Calculated properties

When hexagonal Hf4Zr2Sn3N4 (P-6m2) is calculated with r2SCAN meta-GGA, the bulk elastic modulus is 153 GPa. When Ca2MoTc2O12 (C2/c) is calculated with r2SCAN meta-GGA, the bulk elastic modulus is 42 GPa. We ran r²SCAN+rVV10 on orthorhombic Sr2Si5N8 (Pnma) and found that its bulk elastic modulus is 166 GPa. When monoclinic Nd2Os3B5 (C2) is calculated with r2SCAN meta-GGA, the bulk elastic modulus is 179 GPa. When trigonal Ti2VC3 (P-3m1) is calculated with r2SCAN meta-GGA, the bulk elastic modulus is 283 GPa. When CuO2 (P21/c) is calculated with r²SCAN+U+rVV10, the bulk elastic modulus is 123 GPa. We ran r2SCAN meta-GGA on orthorhombic NbPt (Pmmn) and found that its bulk elastic modulus is 244 GPa. When orthorhombic Zr2IrAu3 (Amm2) is calculated with r2SCAN meta-GGA, the bulk elastic modulus is 172 GPa. We ran r²SCAN+rVV10 on Rb4NaVWO4F8 (Cm) and found that its bulk elastic modulus is 29 GPa. When monoclinic Se4N4 (C2/c) is calculated with r²SCAN+rVV10, the bulk elastic modulus is 15 GPa. We ran r2SCAN meta-GGA on cubic Na3SrTa4O12 (Im-3) and found that its bulk elastic modulus is 150 GPa. When Bi4As3Se (Pm) is calculated with r²SCAN+rVV10, the bulk elastic modulus is 46 GPa. We ran r²SCAN+D4 on Bi2SbTe3 (P-3m1) and found that its bulk elastic modulus is 29 GPa. When tetragonal Mn3Ge (P4_2/n) is calculated with r2SCAN meta-GGA, the bulk elastic modulus is 74 GPa. In experiments on Mn3Ge (hexagonal, P63/mmc), the bulk modulus is 66 GPa (resonant ultrasound spectroscopy). When monoclinic HgMnTe3O12 (P2) is calculated with r2SCAN meta-GGA, the bulk elastic modulus is 77 GPa. When tetragonal ScMn2Co2Ni2SnSb2 (I-4m2) is calculated with r2SCAN meta-GGA, the bulk elastic modulus is 124 GPa.